Q: What does HSE06@PBE give for a (001)-oriented monoclinic Li2CO3 surface (11.5 Å film)?
A: The calculated band gap is 6.80 eV.
When bulk Li2CO3 (C2/c) is measured, the optical gap is 7.5 eV (roughly, between 7.1 and 7.6 eV by the onset's assumed shape, at 295 K, by reflection electron energy loss spectroscopy).

Q: What does DFT (r2SCAN) give for the Ag_Cd defect (site 2 of 3) in magnesium zinc cadmium oxide (Mg2ZnCd3O6) (Cm) (1 in 6)?
A: The lattice parameter along the a axis is 17.69 angstrom, the b-axis lattice constant is 3.373 angstrom, the cell length c is 5.772 angstrom, the mean distance between the dopant and its 4 nearest neighbours is 2.185 angstrom and the per-atom volume change ΔV/V_0 is -1.198 %.

Task: estimate the rev-vdW-DF2 result for FeC2N2S2 (C2/m).
Answer: density of states within about 0.2 eV of the Fermi energy 0.455 states/eV per atom, spin polarization near the Fermi level -86.42 % and largest atomic spin magnetic moment 3.372 μ_B
Measurements on FeC2N2S2 (C2/m) find an ordered moment of 4.95 μB (for Fe, 10 K, neutron powder diffraction).

Task: estimate the DFT (PBEsol) result for the (100) surface of Si3GeSn2 (Imm2) (8.2 Å film, hydrogen-capped).
Answer: surface energy γ relative to the bulk crystal and gas-phase H2 0.230 J/m2

Task: estimate the vdW-DF-cx result for a 2D sheet of bismuth telluride (Bi2Te3) (R-3m) (2 layers).
Answer: electron affinity χ 4.53 eV
Experiment gives Bi2Te3 (R-3m) an electron affinity of 5.2 eV.

Q: What does PBE+D3(BJ) give for the (11-20) surface of CaFCl (P63/mmc) (9.8 Å film)?
A: The electron affinity χ is 0.94 eV.

Q: What does DFT (PBE) give for the Pb_Al defect in cubic Laves phase YAl2 (1 in 16)?
A: The lattice parameter along the a axis is 7.934 angstrom, the mean distance between the dopant and its 6 nearest neighbours is 2.937 angstrom and the per-atom volume change ΔV/V_0 is 2.275 %.

Task: estimate the DFT (r2SCAN) result for the N_O defect (next to 2 Nb) in barium ruthenium niobium oxide (Ba2RuNbO6) (P4/mmm) (8.33% N).
Answer: density of states within about 0.4 eV of the Fermi energy 0.184 states/eV per atom and spin polarization near the Fermi level -58.23 %

Q: What does DFT (LDA) give for tantalum tin selenide (TaSnSe4) (P-3m1) (remark: doubtful)?
A: The density of states within about 0.4 eV of the Fermi energy is 0.561 states/eV per atom.

Task: estimate the DFT (LDA) result for Si5C7 (Cm) (remark: doubtful: it includes the strain energy of another functional's geometry).
Answer: formation energy from the elements 0.42 eV atom⁻¹

Task: estimate the DFT (PBE) result for the (100) surface of InGaP2 (Pmn21) (8.0 Å film).
Answer: ionization energy 5.47 eV

Task: estimate the LAK result for Pt substituting for Co in CoNiSi4 (Pmmn) (1 in 4).
Answer: density of states within about 0.4 eV of the Fermi energy 0.149 states/eV per atom